{"compound": "ThCr2Si2-type LaCo2P2", "method": "GGA-PBEsol", "crystal density [g/cm³]": 6.841, "mean NN distance [angstrom]": 2.377, "lattice parameter a [angstrom]": 3.731, "length of lattice vector c [angstrom]": 11.12, "avg. NN distance at the P site (4 neighbors) [angstrom]": 2.197, "lab value": "a = 3.815, c = 11.04 Å"}
{"compound": "Cu1 O5 Pb2 Tl1", "space_group": "P4/mmm", "method": "GGA-PBE", "crystal density [g/cm³]": 9.767, "mean NN distance [angstrom]": 2.185, "lattice parameter a [angstrom]": 3.798, "length of lattice vector c [angstrom]": 8.984, "avg. NN distance at the Pb site (9 neighbors) [angstrom]": 2.698}